First-principles data

| Crystal | Space group | System | Functional | Mean atomic volume [Å³/atom] | expt. |
|---|---|---|---|---|---|
| ahrensite (iron orthosilicate) | - | - | PBE | 10.0 | volume 9.98 Å³/atom (293 K, diffraction) |
| W2Mn3Si | P63/mmc | no spin | AM05 | 12.0 | - |
| RbBiTe2 | P63/mmc | - | r2SCAN+SOC | 39.4 | - |
| Ni | Im-3m | - | PBE | 11.0 | Ni (Fm-3m): volume 10.94 Å³/atom (diffraction) |
| aluminum thiophosphate | I222 | - | PBE+D3(BJ) | 23.6 | AlPS4 (P222): volume 23.99 Å³/atom (diffraction) |
| Cr3B4 | Immm | +4.5% isotropic strain within the (100) plane | MS2 | 8.3 | unstrained Cr3B4 (Immm): volume 8.20 Å³/atom (diffraction) |
| Li2SrGeS4 | I-42m | -1.6% isotropic strain within the (001) plane | PET-MAD-S 1.6 (machine-learned potential) | 20.8 | unstrained Li2SrGeS4 (I-42m): volume 20.73 Å³/atom (293 K, diffraction) |
| AgCuAl | P3m1 | at p = 9 GPa | EAM (force field) | 14.3 | - |
| wurtzite indium arsenide | P63mc | - | PBE | 29.4 | InAs (F-43m): volume 27.79 Å³/atom (diffraction) |
| CuAu-ordered Al0.5Ga0.5As | - | +3% isotropic strain within the (110) plane | SevenNet-0+D3(BJ) (machine-learned potential) | 23.4 | - |
| tungsten pentoxide | Cmmm | -0.5% isotropic strain within the (001) plane | rev-vdW-DF2 | 12.9 | - |
| Cs2AgYF6 | P4/mmm | ordered, space group P4/mmm, 33% unlike pairs | PBE | 21.8 | - |